antiperovskite Ti3AlC, at 4 GPa by DFT (PBEsol) -> atomic volume 13.9 A^3/atom
WTi3 (R-3m, rhombohedral) by DFT (PBE) -> atomic volume 16.6 A^3/atom
CuGaSi (P4/nmm, tetragonal), -4.5% biaxial strain in the (001) plane by DFT-LDA -> DOS near E_F (about ±0.2 eV) 0.269 states/eV per atom, average in-plane stress (tensile positive) -3.184 GPa
NbP (I41md, tetragonal) by DFT (PBEsol) -> lattice parameter a 3.319 angstrom, c-axis lattice parameter 11.29 angstrom, density 6.617 g/cm^3, avg. NN distance r_NN 2.518 angstrom [expt.: a = 3.335, c = 11.379 Å (non-centrosymmetric tetragonal, 300 K, powder XRD), density 6.54 g/cm³ (tetragonal, theoretical density)]